{"compound": "Ti6CN5", "space_group": "P2/m", "method": "PET-MAD-S 1.6 (machine-learned potential)", "arithmetic mean of the Voigt and Reuss shear moduli [GPa]": 159.6, "VRH Young's modulus [GPa]": 394.6}
{"compound": "ordered Ta₀.₅Nb₀.₅P", "space_group": "Imm2", "method": "DFT (r2SCAN)", "arithmetic mean of the Voigt and Reuss shear moduli [GPa]": 112.5, "VRH Young's modulus [GPa]": 285.2, "Hill-averaged Poisson ratio": 0.267, "speed of sound (longitudinal, polycrystalline) [km s⁻¹]": 6.348, "v_t (polycrystal) [km s⁻¹]": 3.577, "θ_D^el [K]": 471.6}
{"compound": "Ba2RuNbO6", "space_group": "Fm-3m", "method": "SevenNet-l3i5 (machine-learned potential)", "arithmetic mean of the Voigt and Reuss shear moduli [GPa]": 71.47, "VRH Young's modulus [GPa]": 187.4, "Hill-averaged Poisson ratio": 0.311, "speed of sound (longitudinal, polycrystalline) [km s⁻¹]": 6.218, "v_t (polycrystal) [km s⁻¹]": 3.255, "θ_D^el [K]": 450.8}
{"compound": "Co₂AgCu", "space_group": "P6̄m2", "method": "EAM (force field)", "arithmetic mean of the Voigt and Reuss shear moduli [GPa]": 44.39, "VRH Young's modulus [GPa]": 120.5, "elastic constant C11 [GPa]": 201.4, "elastic constant C12 [GPa]": 124.1, "elastic constant C13 [GPa]": 96.32, "elastic constant C33 [GPa]": 230.1}
{"compound": "ilmenite-type ZnGeO3", "space_group": "R-3", "method": "MACE-MPA-0 (machine-learned potential)", "arithmetic mean of the Voigt and Reuss shear moduli [GPa]": 46.92, "VRH Young's modulus [GPa]": 128.3, "elastic constant C11 [GPa]": 316.7, "elastic constant C12 [GPa]": 141.5, "elastic constant C13 [GPa]": 82.21, "elastic constant C33 [GPa]": 239.0}
{"compound": "MgLi", "space_group": "Pm-3m", "system": "on the lattice of MgAg", "method": "MACE-MPA-0 (machine-learned potential)", "arithmetic mean of the Voigt and Reuss shear moduli [GPa]": 18.53, "VRH Young's modulus [GPa]": 46.43, "elastic constant C11 [GPa]": 41.79, "elastic constant C12 [GPa]": 26.04, "elastic constant C44 [GPa]": 32.47}
{"compound": "ordered Ba₀.₅Sr₀.₅ZrO₃", "space_group": "Fm3̄m", "method": "SevenNet-l3i5 (machine-learned potential)", "arithmetic mean of the Voigt and Reuss shear moduli [GPa]": 87.58, "VRH Young's modulus [GPa]": 220.2, "elastic constant C11 [GPa]": 302.2, "elastic constant C12 [GPa]": 75.69, "elastic constant C44 [GPa]": 73.69, "Hill-averaged Poisson ratio": 0.257}
{"compound": "Ca₂YInTe₅", "space_group": "P2₁", "method": "PET-OMAD-S (machine-learned potential)", "arithmetic mean of the Voigt and Reuss shear moduli [GPa]": 15.66, "VRH Young's modulus [GPa]": 40.90, "Hill-averaged Poisson ratio": 0.306, "speed of sound (longitudinal, polycrystalline) [km s⁻¹]": 3.196, "v_t (polycrystal) [km s⁻¹]": 1.690, "θ_D^el [K]": 179.0}
{"compound": "ordered AlTe₀.₅Se₀.₅", "space_group": "R3m", "method": "PET-OMat-S+D3(BJ) (machine-learned potential)", "arithmetic mean of the Voigt and Reuss shear moduli [GPa]": 16.38, "VRH Young's modulus [GPa]": 40.98, "elastic constant C11 [GPa]": 79.40, "elastic constant C12 [GPa]": 21.66, "elastic constant C13 [GPa]": 8.04, "elastic constant C33 [GPa]": 35.90}
{"compound": "Ba₂PbO₄", "space_group": "I4/mmm", "system": "constrained to the Ba₂SnO₄ lattice", "method": "DFT-PBE", "arithmetic mean of the Voigt and Reuss shear moduli [GPa]": 52.00, "VRH Young's modulus [GPa]": 136.5, "elastic constant C11 [GPa]": 217.5, "elastic constant C12 [GPa]": 60.27, "elastic constant C13 [GPa]": 81.39}
{"compound": "CoCu", "space_group": "P4/nmm", "method": "PET-OMat-S (machine-learned potential)", "arithmetic mean of the Voigt and Reuss shear moduli [GPa]": 68.36, "VRH Young's modulus [GPa]": 179.8, "elastic constant C11 [GPa]": 276.6, "elastic constant C12 [GPa]": 75.63, "elastic constant C13 [GPa]": 137.6, "elastic constant C33 [GPa]": 204.9}
{"compound": "Ga6P5As", "space_group": "C222", "method": "PET-OMat-S (machine-learned potential)", "arithmetic mean of the Voigt and Reuss shear moduli [GPa]": 47.46, "VRH Young's modulus [GPa]": 116.9, "Hill-averaged Poisson ratio": 0.232, "estimated Vickers hardness (empirical correlation) [GPa]": 7.166, "speed of sound (longitudinal, polycrystalline) [km s⁻¹]": 5.684, "v_t (polycrystal) [km s⁻¹]": 3.359}
{"compound": "Sr₂ScTaO₆", "space_group": "P4/mmm", "method": "MACE-MPA-0 (machine-learned potential)", "arithmetic mean of the Voigt and Reuss shear moduli [GPa]": 88.26, "VRH Young's modulus [GPa]": 222.0, "elastic constant C11 [GPa]": 318.4, "elastic constant C12 [GPa]": 80.98, "elastic constant C13 [GPa]": 75.31, "elastic constant C33 [GPa]": 278.4}
{"compound": "PbSi₁₁", "space_group": "P3m1", "method": "SevenNet-l3i5 (machine-learned potential)", "arithmetic mean of the Voigt and Reuss shear moduli [GPa]": 31.81, "VRH Young's modulus [GPa]": 83.00, "elastic constant C11 [GPa]": 127.9, "elastic constant C12 [GPa]": 48.98, "elastic constant C13 [GPa]": 46.49, "elastic constant C33 [GPa]": 101.4}
{"compound": "In₆AlN₂As₅", "space_group": "Cm", "method": "PET-OMat-S (machine-learned potential)", "arithmetic mean of the Voigt and Reuss shear moduli [GPa]": 29.79, "VRH Young's modulus [GPa]": 76.83, "Hill-averaged Poisson ratio": 0.290, "estimated Vickers hardness (empirical correlation) [GPa]": 4.498, "speed of sound (longitudinal, polycrystalline) [km s⁻¹]": 4.279, "v_t (polycrystal) [km s⁻¹]": 2.329}
{"compound": "Y2OSe2", "space_group": "Pnma", "method": "MACE-MPA-0+D3(BJ) (machine-learned potential)", "arithmetic mean of the Voigt and Reuss shear moduli [GPa]": 30.43, "VRH Young's modulus [GPa]": 79.32, "Hill-averaged Poisson ratio": 0.303, "speed of sound (longitudinal, polycrystalline) [km s⁻¹]": 4.449, "v_t (polycrystal) [km s⁻¹]": 2.363, "θ_D^el [K]": 283.0}
{"compound": "HfWN₂", "space_group": "P6̄m2", "method": "PET-OMat-S (machine-learned potential)", "arithmetic mean of the Voigt and Reuss shear moduli [GPa]": 190.2, "VRH Young's modulus [GPa]": 472.8, "elastic constant C11 [GPa]": 561.0, "elastic constant C12 [GPa]": 146.6, "elastic constant C13 [GPa]": 185.6, "elastic constant C33 [GPa]": 609.0}
{"compound": "LiScS₂", "space_group": "R3̄m", "method": "PET-OMat-S (machine-learned potential)", "arithmetic mean of the Voigt and Reuss shear moduli [GPa]": 34.54, "VRH Young's modulus [GPa]": 85.49, "elastic constant C11 [GPa]": 126.8, "elastic constant C12 [GPa]": 32.99, "elastic constant C13 [GPa]": 23.94, "elastic constant C33 [GPa]": 84.84}
{"compound": "ScBiIn₂O₆", "space_group": "P3̄m1", "method": "MACE-MPA-0 (machine-learned potential)", "arithmetic mean of the Voigt and Reuss shear moduli [GPa]": 46.79, "VRH Young's modulus [GPa]": 126.2, "elastic constant C11 [GPa]": 204.6, "elastic constant C12 [GPa]": 131.6, "elastic constant C13 [GPa]": 101.6, "elastic constant C33 [GPa]": 183.8}
{"compound": "ordered CuGa₀.₅Al₀.₅O₂", "space_group": "P3̄m1", "method": "MACE-MPA-0 (machine-learned potential)", "arithmetic mean of the Voigt and Reuss shear moduli [GPa]": 64.23, "VRH Young's modulus [GPa]": 168.8, "elastic constant C11 [GPa]": 232.9, "elastic constant C12 [GPa]": 79.46, "elastic constant C13 [GPa]": 86.82, "elastic constant C33 [GPa]": 445.0}
{"compound": "RbF", "space_group": "Pm-3m", "measured": "RbF (Fm-3m): shear modulus = 12.7 GPa, Poisson's ratio = 0.276 (298.15 K); RbF (NaCl structure, Fm-3m): Young's modulus = 33.35 GPa (polycrystal, 298 K, Voigt-Reuss-Hill average of single-crystal constants, from single-crystal elastic constants)", "method": "DFT-PBE", "arithmetic mean of the Voigt and Reuss shear moduli [GPa]": 11.14, "VRH Young's modulus [GPa]": 29.62, "ΔE relative to the B1 phase [meV/atom]": 99.36, "Hill-averaged Poisson ratio": 0.329}
{"compound": "Cu₃In₂AlO₆", "space_group": "P3̄m1", "method": "SevenNet-l3i5 (machine-learned potential)", "arithmetic mean of the Voigt and Reuss shear moduli [GPa]": 41.31, "VRH Young's modulus [GPa]": 113.0, "elastic constant C11 [GPa]": 173.1, "elastic constant C12 [GPa]": 96.36, "elastic constant C13 [GPa]": 107.9, "elastic constant C33 [GPa]": 407.6}
{"compound": "SnCSi6", "space_group": "P-42m", "method": "DFT-PBE", "remark": "doubtful", "arithmetic mean of the Voigt and Reuss shear moduli [GPa]": 45.63, "VRH Young's modulus [GPa]": 117.1, "elastic constant C11 [GPa]": 143.9, "elastic constant C12 [GPa]": 70.84, "elastic constant C13 [GPa]": 61.13, "elastic constant C33 [GPa]": 139.0}
{"compound": "NiCuAl4", "space_group": "P4/mmm", "method": "SevenNet-l3i5 (machine-learned potential)", "arithmetic mean of the Voigt and Reuss shear moduli [GPa]": 40.77, "VRH Young's modulus [GPa]": 108.9, "elastic constant C11 [GPa]": 199.1, "elastic constant C12 [GPa]": 61.31, "elastic constant C13 [GPa]": 84.71, "elastic constant C33 [GPa]": 137.6}
{"compound": "ordered In₀.₅Ga₀.₅P", "space_group": "P4̄m2", "system": "constrained to the InGaAs₂ lattice", "method": "DFT (r2SCAN)", "arithmetic mean of the Voigt and Reuss shear moduli [GPa]": 38.99, "VRH Young's modulus [GPa]": 90.70, "elastic constant C11 [GPa]": 101.2, "elastic constant C12 [GPa]": 6.63, "elastic constant C13 [GPa]": 25.60}
{"compound": "TiMoCoAl", "space_group": "Pmmm", "method": "EAM (force field)", "remark": "doubtful: it relaxed to a cell whose proportions differ from the given one's by over 8%", "arithmetic mean of the Voigt and Reuss shear moduli [GPa]": 29.40, "VRH Young's modulus [GPa]": 81.38, "Hill-averaged Poisson ratio": 0.384, "speed of sound (longitudinal, polycrystalline) [km s⁻¹]": 5.055, "v_t (polycrystal) [km s⁻¹]": 2.193, "θ_D^el [K]": 295.2}
{"compound": "TiNbSi₄", "space_group": "Amm2", "method": "PET-OMat-S (machine-learned potential)", "arithmetic mean of the Voigt and Reuss shear moduli [GPa]": 88.85, "VRH Young's modulus [GPa]": 221.0}
{"compound": "Ge₃C", "space_group": "P4̄m2", "method": "DFT-PBE", "arithmetic mean of the Voigt and Reuss shear moduli [GPa]": 60.74, "VRH Young's modulus [GPa]": 148.7, "elastic constant C11 [GPa]": 156.9, "elastic constant C12 [GPa]": 55.47, "elastic constant C13 [GPa]": 54.81, "elastic constant C33 [GPa]": 165.6}
{"compound": "LiIn", "space_group": "Pm3̄m", "method": "PET-OMat-S (machine-learned potential)", "arithmetic mean of the Voigt and Reuss shear moduli [GPa]": 18.74, "VRH Young's modulus [GPa]": 46.38, "elastic constant C11 [GPa]": 41.53, "elastic constant C12 [GPa]": 23.36, "elastic constant C44 [GPa]": 30.30, "Hill-averaged Poisson ratio": 0.237}
{"compound": "ordered GaP₀.₈As₀.₂", "space_group": "R3m", "method": "GFN1-xTB (tight binding)", "arithmetic mean of the Voigt and Reuss shear moduli [GPa]": 37.03, "VRH Young's modulus [GPa]": 93.68, "elastic constant C11 [GPa]": 121.6, "elastic constant C12 [GPa]": 43.19, "elastic constant C13 [GPa]": 34.51, "elastic constant C33 [GPa]": 130.4}
{"compound": "ordered Sn₀.₅Ge₂.₅Pb₂", "space_group": "Imm2", "method": "PET-OMat-S (machine-learned potential)", "arithmetic mean of the Voigt and Reuss shear moduli [GPa]": 21.65, "VRH Young's modulus [GPa]": 54.65, "Hill-averaged Poisson ratio": 0.262, "speed of sound (longitudinal, polycrystalline) [km s⁻¹]": 3.177, "v_t (polycrystal) [km s⁻¹]": 1.804, "θ_D^el [K]": 186.7}
{"compound": "AsNiO3", "space_group": "R-3c", "method": "MACE-MPA-0 (machine-learned potential)", "remark": "not the ground state; doubtful: it relaxed to a cell whose proportions differ from the given one's by over 8%", "arithmetic mean of the Voigt and Reuss shear moduli [GPa]": 56.54, "VRH Young's modulus [GPa]": 148.4, "elastic constant C11 [GPa]": 243.2, "elastic constant C12 [GPa]": 119.0, "elastic constant C13 [GPa]": 86.16, "elastic constant C33 [GPa]": 158.9}